Simulation summary

Pd2B (space group Pnnm) (-3.6% biaxial strain in the (100) plane) was studied in r²SCAN-L, where its cell volume per atom equals 12.7 Å³/atom. Experiment gives unstrained Pd2B (Pnnm) a volume of 12.47 Å³/atom (diffraction). Within PBEsol, MgH<sub>4</sub>O<sub>2</sub>Br<sub>2</sub> (space group C2/m) (lattice parameters set to MgH<sub>4</sub>O<sub>2</sub>I<sub>2</sub> values) is found to have a total (electronic + ionic) dielectric constant of 7.6. Within PBEsol, RhPd<sub>2</sub>In<sub>3</sub> (space group P4/mmm) is found to have an electrical resistivity at 300 K of 15.5 μΩ cm. Within MS-B86bl, Ag<sub>3</sub>Co<sub>4</sub>Si<sub>4</sub> (space group I-43m) is found to have an electronic density of states near the Fermi level (within about 0.4 eV) of 0.508 states/eV per atom. Sr<sub>2</sub>Au<sub>4</sub>ZnAgAl<sub>4</sub> (space group C2/m) was studied in BEEF-vdW, where its cell volume per atom equals 21.8 Å³/atom. Within PBEsol, SrAl<sub>2</sub>O<sub>4</sub> (space group C2) is found to have a lattice parameter along the a axis of 8.968 Å, a b of 5.065 Å, a unit-cell parameter c of 8.470 Å, a crystallographic density D<sub>x</sub> of 3.557 g/cm3, an average distance from each atom to its closest neighbor of 1.860 Å and a cell angle beta (conventional cell) of 93.77 °. ordered Mg<sub>0.25</sub>Hg<sub>0.75</sub>Te (space group P-43m) was studied in r²SCAN (remark: doubtful), where its average lattice thermal conductivity of the isotopically pure crystal at 300 K equals 0.842 W m-1 K-1. Hf<sub>2</sub>TaV<sub>3</sub>C<sub>4</sub> (space group C2) was studied in r²SCAN, where its calculated energy band gap equals 0.00 eV.